DFT results

Compound	Space group	Method	Atomic volume [Å³ per atom]	experiment
MgZn4S4Te	R3m	PET-MAD-S 1.6 (machine-learned potential)	21.9	-
Y2Sc4AsS5	P1	PET-MAD-S 1.6 (machine-learned potential)	19.4	-
Hf2Zr4S3 (hafnium zirconium sulfide)	P-1	PBEsol	19.4	-
SrO3 (strontium oxide)	Aea2	MACE-MPA-0 (machine-learned potential)	14.8	-
Ca4MgIn3 intermetallic	R-3m	HSE12s+SOC	29.3	-
sodium peroxide	P-6m2	PBEsol	12.8	NaO (P-62m): volume 12.48 Å³/atom (diffraction)
VMoN2 (vanadium molybdenum nitride)	Pmm2	PBEsol	9.2	-
BaNi2P4 (barium nickel phosphide)	I4/mmm	PET-OMat-S (machine-learned potential)	17.8	-